Calculations on cubic Laves phase LaRu2 with r²SCAN+D3 yield a unit-cell parameter a of 7.640 Å. In experiments on it, a = 7.702 Å (experimental value quoted from Compton and Matthias).
With RPBE, we obtain for rock-salt SrO a bulk elastic modulus of 76 GPa. As measured, SrO (Fm-3m) has a bulk modulus of 91 GPa.
With LAK, we obtain for chalcopyrite CuGaS2 (space group I-42d) a unit-cell parameter a of 5.416 Å and a lattice constant c of 10.634 Å. In the lab, CuGaS2 (I-42d) shows a = 5.36, c = 10.49 Å (chalcopyrite, 298 K).
Calculations on ZnSe with HSE06+D3 yield a high-frequency dielectric constant of 6.02. Experimentally, ZnSe (F-43m) has an electronic permittivity of 5.9 (cubic).
With PBE, we obtain for antimonselite (Sb2Se3) a highest Γ phonon frequency (with NAC) of 221 cm^-1.
Calculations on monoclinic Cu2GeS3 (space group Cc, monoclinic) with SCAN yield a heat of formation of -0.40 eV/atom. In experiments on it, the formation enthalpy is -213.7 kJ/mol (298 K, EMF with Cu4RbCl3I2 solid electrolyte).
With vdW-DF-cx, we obtain for Cu a volume of 11.5 Å^3/atom. Measurements on it find a volume of 11.49 Å³/atom (180 K, diffraction).
Calculations on cubic double perovskite Ba2MgWO6 with PBE+D3 yield a calculated energy band gap of 2.93 eV.
With LAK, we obtain for tiemannite (HgSe) (remark: without LO-TO splitting) an ω_max(Γ) of 96 cm^-1. As measured, it has a highest zone-centre phonon of 133 cm⁻¹ (90 K, Raman scattering).
Calculations on Ca5(BO3)3F (space group Cm) with rev-vdW-DF2 yield a volume of 12.6 Å^3/atom. Experiment gives it a volume of 12.59 Å³/atom (diffraction).
Calculations on triclinic BaZnP2O7 (space group P-1, triclinic) with PBE0 yield a calculated direct band gap of 7.21 eV.
Calculations on orthorhombic Mo2BC (space group Cmcm, orthorhombic) with r²SCAN+rVV10 yield a cohesive energy E_coh of 6.80 eV/atom.
With PBE0, we obtain for spinel ZnCr2Se4 a calculated direct band gap of 2.01 eV. Measurements on ZnCr2Se4 (Fd-3m) find an optical gap of 1.28 eV (at room temperature, by optical measurement, on a single crystal).
Calculations on La3Si2 (space group P4/mbm) with PBE0 yield a heat of formation of -0.73 eV/atom.
With BLYP, we obtain for cubic Hf3N4 (space group I-43d) a bulk elastic modulus of 128 GPa. As measured, it has a bulk modulus of 227 GPa (powder, compression measurements).
With G₀W₀@r²SCAN, plus r²SCAN's shift by spin-orbit coupling, we obtain for orthorhombic Cd2SnO4 (space group Pbam, orthorhombic) (structure from r2SCAN relaxation) a calculated direct band gap of 2.20 eV.
Calculations on cubic Mg2Pb (space group Fm-3m, cubic) with r2SCAN yield a bulk elastic modulus of 42 GPa. As measured, Mg2Pb (Fm-3m) has a bulk modulus of 38.6 GPa (Voigt average from measured stiffnesses).
With r²SCAN+rVV10, we obtain for bismuthinite (Bi2S3) (space group Pnma) a highest Γ phonon frequency (with NAC) of 305 cm^-1.
Calculations on GdB6 (space group Pm-3m) with AM05 yield a volume of 9.8 Å^3/atom. Measurements on it find a volume of 9.93 Å³/atom (diffraction).
Calculations on AlTi4N3 MAX phase with PET-OMat, harmonic, on a structure that the potential relaxed and DFT didn't (remark: without LO-TO splitting) yield an ω_max(Γ) of 573 cm^-1. Experimentally, AlTi4N3 (P63/mmc) has a highest zone-centre phonon of 592 cm⁻¹ (300 K, Raman scattering).
With G₀W₀@r²SCAN, we obtain for orthorhombic BiPS4 (space group Ibca, orthorhombic) (using the r2SCAN-rVV10 relaxed structure) a calculated energy band gap of 2.50 eV.
With PBE0, we obtain for L21 Ni2HfGa a magnetic moment per atom of 0.05 μB per atom.
Calculations on rock-salt AgBr with PBE0 yield a calculated direct band gap of 4.36 eV. Measurements on AgBr (phase not stated) find a smallest direct gap of 4.44 eV (4.2 K, exciton peak plus binding energy, optical absorption).
With evGW0, we obtain for chalcopyrite MgSiP2 (structure from r2SCAN relaxation) a calculated direct band gap of 2.43 eV. Experiment gives it a band gap of 2.2 eV.